Simulation summary

Q: What does hybrid DFT (HSE06) give for tetragonal Sr₄O₃(O₂) [P4/mmm]?
A: The computed band gap is 3.96 eV.

Task: estimate the r²SCAN+rVV10 result for monoclinic PuO₂(SO₄) (plutonyl sulfate) [C2/c].
Answer: volume 15.2 Å³/atom

Task: estimate the r²SCAN+rVV10 result for triclinic ReO₂(AsO₄) [P1̄].
Answer: shear modulus 29 GPa and Young's modulus 68 GPa

Q: What does G0W0 with spin-orbit coupling give for rhombohedral GaAl₃O₆ [R3]?
A: The computed band gap is 8.12 eV.
Measurements on GaAl3O6 (alloy, R-3c) find a band gap of 7.88 eV (film, XPS energy-loss onset).

Q: What does DFT (r2SCAN) give for tetragonal CaNiGa₃ [I4mm]?
A: The shear modulus is 34 GPa and the Young's modulus is 90 GPa.

Task: estimate the DFT (r2SCAN) result for Dy10GeSi9O34 [Cm].
Answer: density 5.79 g/cm³

Q: What does r²SCAN+rVV10 give for the (101) tetragonal Cs₂AuH₂ surface [I4/mmm]?
A: The surface energy is 0.18 J/m2.

Task: estimate the DFT (r2SCAN) result for monoclinic Ca₇Ag₂₄BeF₄₈ [Cm].
Answer: volume 15.3 Å³/atom

Task: estimate the DFT (r2SCAN) result for tetragonal Al₂SF₄ [P4₂/n].
Answer: density 3.10 g/cm³, energy above competing phases 93 meV/atom and cohesive energy 5.10 eV/atom

Task: estimate the DFT (r2SCAN) result for orthorhombic NdNi₄Si [Cmmm].
Answer: formation energy -0.53 eV/atom

Q: What does DFT (r2SCAN) give for rhombohedral BaSr₄O₅ [R3̄m]?
A: The density is 5.27 g/cm³, the energy above competing phases is 58 meV/atom and the cohesive energy is 5.22 eV/atom.

Q: What does DFT (r2SCAN) give for the neutral oxygen vacancy in rhombohedral Tl₄RhRu₃O₁₄ [R3̄m]?
A: The change of the net moment by a vacancy is -0.01 μB.